r2SCAN meta-GGA predicts that NaLa3Zn4I2 (R-3m) has an atomic volume of 28.4 A^3/atom.
r2SCAN meta-GGA gives KBeF₃ (Cmc2₁, orthorhombic) a high-frequency dielectric constant ε∞ of 1.83.
r2SCAN meta-GGA gives KPtTl (Pnma) a ΔEf of -0.25 eV atom⁻¹.
r2SCAN+rVV10 gives Na₃AlF₆ (Fm3̄m, cubic) a crystallographic density Dx of 2.91 g cm⁻³, an energy relative to competing phases of 72 meV/atom and a cohesion energy of 4.61 eV atom⁻¹. In the lab, it shows a density of 2.77 g/cm³ (cubic, high-temperature phase, stable above 565 C).
r2SCAN+rVV10 gives LiW₃Se₉ (P1, triclinic) a crystallographic density Dx of 6.91 g cm⁻³, a cohesion energy of 4.43 eV atom⁻¹ and a DOS at EF of 0.091 per eV per atom.
r2SCAN+rVV10 gives ZrCl (P3̄m1, trigonal) a solar absorption efficiency of a flat surface of 59 %, a localized surface plasmon resonance quality factor −ε1/ε2 at 633 nm of 0.00, a reflectivity R(λ = 633 nm) of 44 %, a luminous transmittance in daylight (10 nm film) of 34 %, a polarised reflectance contrast ΔR at 633 nm of 12 points and an average interband ε2 from 800 to 2500 nm of 11.0.
r2SCAN meta-GGA gives NbCo₂P₃ (P6̄m2, hexagonal) a net spin moment of 0.00 μ_B/atom.
r2SCAN+rVV10 predicts that AuIn₄ (P4/mcc, tetragonal) has an atomic volume of 24.4 A^3/atom.
r2SCAN meta-GGA predicts that Tl₂SrSb₂Se₅ (R3m, rhombohedral) has an atomic volume of 29.9 A^3/atom.
r2SCAN meta-GGA gives distorted perovskite CaHfS₃ a net spin moment of 0.00 μ_B/atom.
r2SCAN, of the electrons alone, at long wavelengths gives LiHgS (I4/mmm, tetragonal) a birefringence of 0.833.
r2SCAN+rVV10 gives CsClF (I4/mmm, tetragonal) a highest Γ-point phonon frequency without LO–TO splitting of 414 cm⁻¹, a dominant Raman peak position (120–400 cm⁻¹ window) of 244 cm⁻¹, an absolute Raman efficiency of the dominant line in the 120–400 cm⁻¹ window of 474.1 10⁻⁹ per cm and steradian, a total Raman dS/dΩ (non-LO modes, 120–400 cm⁻¹) of 676.1 10⁻⁹ per cm and steradian and a Raman area ratio A_peak/A_total (strongest peak within 120–400 cm⁻¹ over full spectrum) of 31 %.
r2SCAN meta-GGA predicts that CaPtCd (Pnma, orthorhombic) has an atomic volume of 22.1 A^3/atom.
r2SCAN+rVV10 gives PbI₂ (Fm3̄m, cubic) an atomic volume of 40.5 A^3/atom. When PbI2 (R-3m) is measured, the volume is 41.84 Å³/atom (diffraction).
r2SCAN meta-GGA predicts that CsRbS (F4̄3m, cubic) has a crystallographic density Dx of 3.27 g cm⁻³, an energy relative to competing phases of 23 meV/atom and a cohesion energy of 2.67 eV atom⁻¹.
DFT (PBEsol) predicts that AgAl4 (P-3m1) has a net spin moment of 0.00 μ_B/atom.
r2SCAN, of the electrons alone gives LiPH₂S₂ (C2/m, monoclinic) a birefringence of 0.230 and a RI of 1.887.
r2SCAN+rVV10 predicts that Si2P4O3F2 (P-1) has a ΔEf of -2.00 eV atom⁻¹.
DFT (PBEsol) gives LaZn2Al2 (I4/mmm) an electron-phonon-coupling-weighted log-average phonon energy of 16.3 meV and a λ × mean-squared phonon energy of 111 meV².
r2SCAN meta-GGA gives NaNb₃S₆ (P3̄1m, trigonal) a ΔEf of -1.31 eV atom⁻¹.
r2SCAN meta-GGA gives Li₂CuTaO₄ (P2₁/c, monoclinic) a ΔEf of -2.35 eV atom⁻¹.
Boltzmann equation in PET-OMat, on a structure that the potential relaxed and DFT didn't predicts that Sm₂MgCuAs₃ (P6₃mc, hexagonal) (temperature: 300) has a MLIP-BTE ⟨κ_lat⟩ at 300 K of 4.59 W/m·K, a κL along the highest-κL direction (BTE, MLIP, 300 K) of 5.63 W/m·K, a lattice thermal conductivity along the least conductive direction at 300 K (BTE, machine-learned potential) of 2.49 W/m·K, a ratio of κL along the most conductive direction to that along the least conductive at 300 K (Boltzmann transport, ML interatomic potential) of 2.26, an isotopically pure mean κL at 300 K (MLIP, BTE) of 4.66 W/m·K and a mean frequency-normalised phonon linewidth at 300 K from MLIP-based Boltzmann transport of 1.3 %.
r2SCAN meta-GGA predicts that Tm₂AlB₆ (Pbam, orthorhombic) (remark: 4f moments left out) has a net spin moment of 0.00 μ_B/atom.
r2SCAN+rVV10 predicts that K2TiO2F2 (Imm2) has an atomic volume of 14.3 A^3/atom.